Simulation summary

| Compound | Space group | Case | Functional | Remark | Result | lab value |
|---|---|---|---|---|---|---|
| YNiGa | P63/mmc | - | PBEsol | - | lowest zone-centre optic mode frequency (negative when imaginary) 83.14 1/cm | - |
| half-Heusler NiTiSb | - | - | PBEsol+DMFT | - | largest lasting magnetic moment of any d shell in the paramagnetic regime 0.327 μ_B; largest equal-time local magnetic moment of any d shell 1.675 μ_B; quasi-particle mass in units of the bare band mass 1.313 | - |
| PbCdSnS3 | P3m1 | +1.5% biaxial strain in the (0001) plane | vdW-DF3-opt1 | - | calculated smallest valence-to-conduction band gap at the same k-point 0.356 eV | - |
| Y<sub>3</sub>C | R-3m, no. 166 | - | LDA | - | mean atomic volume 23.7 Å3/atom | - |
| Li2ScTlS2Se2 | P1 | -1.5% uniaxial strain along [010] | HSE06 | - | lowest zone-centre optic mode frequency (negative when imaginary) 65.82 1/cm | - |
| L12 zirconium trialuminide | - | - | r2SCAN-L | - | E<sub>form</sub> -0.49 eV per atom | ZrAl3 (I4/mmm): formation enthalpy = -206 kJ/mol, or -0.535 eV per atom (at 298 K, by solution calorimetry) |
| ordered VSe<sub>1.5</sub>Te<sub>0.5</sub> | P-6m2, no. 187 | - | HSE06+D3(BJ) | - | E<sub>form</sub> -0.72 eV per atom | - |
| Mg2ScIn | P4/mmm | - | PBEsol | without LO-TO splitting | ω<sub>max</sub>(Γ) 264 1/cm | - |
| Al<sub>3</sub>CuFe<sub>2</sub> | P4/mmm, no. 123 | [110] axis strained uniaxially by -1.5% | PBEsol | - | magnetic moment 0.07 μB/atom | - |
| LiAu<sub>3</sub>Y<sub>4</sub> | P4/mmm, no. 123 | - | PBEsol | - | calculated E<sub>gap</sub> 0.00 eV | - |
| Al<sub>2</sub>CS | P-4m2, no. 115 | - | v2-sregTM | - | calculated E<sub>gap</sub> 0.58 eV | - |
| PdCa<sub>3</sub>As<sub>4</sub> | Immm, no. 71 | - | r²SCAN | - | mean atomic volume 24.2 Å3/atom | - |
| In4Se3S | Cm | - | PET-OMAD-S+D3(BJ) (machine-learned potential) | without LO-TO splitting | ω<sub>max</sub>(Γ) 283 1/cm | - |
| LaYCu2S4 | P-3m1 | - | LDA | - | mean atomic volume 26.0 Å3/atom | - |
| Pd<sub>5</sub>Rh | P4/mmm, no. 123 | -1% equibiaxial strain in (100) | HSE06 | without LO-TO splitting | ω<sub>max</sub>(Γ) 240 1/cm | - |
| AgCuSc | I4mm, no. 107 | - | HSE06 | - | mean atomic volume 17.1 Å3/atom | - |